{"compound": "cubic perovskite SrFeO3", "space_group": "Pm-3m", "system": "-3% biaxial strain in the (110) plane", "method": "r2SCAN", "density of states within about 0.2 eV of the Fermi level [states/eV per atom]": 0.180, "spin polarisation near the Fermi level [%]": -9.83, "largest spin moment on one atom [μB]": 3.086, "energy relative to the unstrained cell [meV/atom]": 22.59, "mean in-plane stress, positive in tension [GPa]": -11.33, "measured": "SrFeO3 (Pm-3m): ordered moment = 2.96 μB (for Fe, at 2 K, by neutron diffraction, on a single crystal)"}
{"compound": "L12 TiCo3", "space_group": "Pm-3m, #221", "system": "(001) in-plane biaxial strain of +0.75%", "method": "LDA (VWN)", "density of states within about 0.2 eV of the Fermi level [states/eV per atom]": 1.531, "mean Fermi velocity [10⁵ m/s]": 2.208, "largest spin moment on one atom [μB]": 0.000}
{"compound": "Ti4IrPt", "space_group": "P4/mmm, #123", "method": "LDA (VWN)", "density of states within about 0.2 eV of the Fermi level [states/eV per atom]": 0.559}
{"compound": "Sb4AlP4As", "space_group": "I-4m2, #119", "system": "keeping the In4AlP4As lattice", "method": "r²SCAN+rVV10", "remark": "doubtful", "density of states within about 0.2 eV of the Fermi level [states/eV per atom]": 0.403}
{"compound": "RbLiZnF6", "space_group": "P312, #149", "system": "+0.75% uniaxial deformation along [0001]", "method": "BEEF-vdW", "remark": "doubtful: the average over energy may be far from the value at the Fermi level itself, and can even change the other way", "density of states within about 0.2 eV of the Fermi level [states/eV per atom]": 1.697}
{"compound": "Cu3VS4", "space_group": "P-43m, #215", "method": "TM", "density of states within about 0.2 eV of the Fermi level [states/eV per atom]": 0.181}
{"compound": "TaVNi6", "space_group": "Cmmm, #65", "system": "+1% uniaxial deformation along [100]", "method": "PBEsol", "density of states within about 0.2 eV of the Fermi level [states/eV per atom]": 0.557, "energy relative to the unstrained cell [meV/atom]": 1.070, "uniaxial stress, positive in tension [GPa]": 3.071}
{"compound": "ZrNiCuSi2", "space_group": "I-4m2, #119", "system": "-1.2% uniaxial deformation along [100]", "method": "PBEsol", "density of states within about 0.2 eV of the Fermi level [states/eV per atom]": 0.283, "energy relative to the unstrained cell [meV/atom]": 1.218, "uniaxial stress, positive in tension [GPa]": -2.300}
{"compound": "TiRuGe", "space_group": "P-6m2", "method": "HSE06", "density of states within about 0.2 eV of the Fermi level [states/eV per atom]": 0.510, "mean Fermi velocity [10⁵ m/s]": 4.656}
{"compound": "Au2Cu3", "space_group": "I4/mmm, #139", "system": "at 12 gigapascals", "method": "optB88-vdW", "density of states within about 0.2 eV of the Fermi level [states/eV per atom]": 0.277}
{"compound": "TiMo5Ge2", "space_group": "P-4m2, #115", "method": "optB88-vdW", "density of states within about 0.2 eV of the Fermi level [states/eV per atom]": 0.497}
{"compound": "Hf2Nb2C3N", "space_group": "Pmmm, #47", "method": "LDA", "density of states within about 0.2 eV of the Fermi level [states/eV per atom]": 0.245}
{"compound": "Ti3S2Se3Te", "space_group": "P3m1, #156", "system": "+3.6% [11-20]/[1-100] shear strain", "method": "LDA", "density of states within about 0.2 eV of the Fermi level [states/eV per atom]": 0.383, "energy relative to the unstrained cell [meV/atom]": 3.762, "shear stress [GPa]": 1.599}
{"compound": "Ti3CuAl2", "space_group": "P4/mmm", "method": "LDA", "density of states within about 0.2 eV of the Fermi level [states/eV per atom]": 0.789}
{"compound": "vanadium trialuminide", "space_group": "Pm-3m, #221", "system": "at 12 gigapascals", "method": "r²SCAN+SOC", "density of states within about 0.2 eV of the Fermi level [states/eV per atom]": 0.575}
{"compound": "Fe2AlGe", "space_group": "Fm-3m, #225", "method": "mBEEF", "density of states within about 0.2 eV of the Fermi level [states/eV per atom]": 0.660, "mean Fermi velocity [10⁵ m/s]": 3.468, "largest spin moment on one atom [μB]": 0.000}
{"compound": "Mn2N", "space_group": "P63/mmc", "system": "+1.2% biaxial strain in the (0001) plane", "method": "PBEsol", "density of states within about 0.2 eV of the Fermi level [states/eV per atom]": 0.833, "energy relative to the unstrained cell [meV/atom]": 4.805, "mean in-plane stress, positive in tension [GPa]": 7.717}
{"compound": "Nb2Mo", "space_group": "I4/mmm, #139", "method": "vdW-DF-cx", "density of states within about 0.2 eV of the Fermi level [states/eV per atom]": 0.888, "mean Fermi velocity [10⁵ m/s]": 5.427}
{"compound": "MgZrNi2", "space_group": "P4/mmm, #123", "method": "LDA", "density of states within about 0.2 eV of the Fermi level [states/eV per atom]": 0.641, "mean Fermi velocity [10⁵ m/s]": 4.715}
{"compound": "Mg3In", "space_group": "P6_3/mmc, #194", "method": "r²SCAN-L", "density of states within about 0.2 eV of the Fermi level [states/eV per atom]": 0.416}
{"compound": "ordered Ge0.75Sn0.25", "space_group": "R3m, #160", "method": "HSE06", "density of states within about 0.2 eV of the Fermi level [states/eV per atom]": 0.018}
{"compound": "Sn3S5Te", "space_group": "Cm, #8", "system": "keeping the W3S5Te lattice", "method": "rVV10", "density of states within about 0.2 eV of the Fermi level [states/eV per atom]": 0.340}
{"compound": "RbK3N4F2", "space_group": "Cm", "method": "r²SCAN+SOC", "density of states within about 0.2 eV of the Fermi level [states/eV per atom]": 0.470}
{"compound": "Nb3VCN2", "space_group": "Immm, #71", "method": "vdW-DF2", "density of states within about 0.2 eV of the Fermi level [states/eV per atom]": 0.606}
{"compound": "CaMgCu", "space_group": "P4/nmm, #129", "method": "HSE06", "density of states within about 0.2 eV of the Fermi level [states/eV per atom]": 0.579}
{"compound": "ordered YP0.5Sb0.5", "space_group": "P4/mmm, #123", "method": "HSE06", "density of states within about 0.2 eV of the Fermi level [states/eV per atom]": 0.062}
{"compound": "ZrZn", "space_group": "Pnma", "method": "r²SCAN+SOC", "density of states within about 0.2 eV of the Fermi level [states/eV per atom]": 0.573}
{"compound": "Ca4CuZn", "space_group": "P4/mmm, #123", "method": "PBEsol", "density of states within about 0.2 eV of the Fermi level [states/eV per atom]": 0.945, "shear modulus (Hill average) [GPa]": 16.82, "Young's modulus (Hill average) [GPa]": 41.98, "elastic constant C11 [GPa]": 57.31, "elastic constant C12 [GPa]": 13.32, "elastic constant C13 [GPa]": 16.30}
{"compound": "NaGaTe2", "space_group": "P-3m1, #164", "method": "BEEF-vdW", "density of states within about 0.2 eV of the Fermi level [states/eV per atom]": 0.262, "mean Fermi velocity [10⁵ m/s]": 3.513}
{"compound": "IrAl", "space_group": "P3m1", "system": "on the lattice of NiAl", "method": "WC", "density of states within about 0.2 eV of the Fermi level [states/eV per atom]": 0.548}
{"compound": "Mo3Ag", "space_group": "Immm", "method": "r²SCAN+SOC", "density of states within about 0.2 eV of the Fermi level [states/eV per atom]": 0.767, "mean Fermi velocity [10⁵ m/s]": 4.107}
{"compound": "tetragonal TaNi3", "system": "(001) in-plane biaxial strain of -3.6%", "method": "HSE06", "density of states within about 0.2 eV of the Fermi level [states/eV per atom]": 0.247, "mean Fermi velocity [10⁵ m/s]": 6.424, "energy relative to the unstrained cell [meV/atom]": 41.10, "mean in-plane stress, positive in tension [GPa]": -16.56}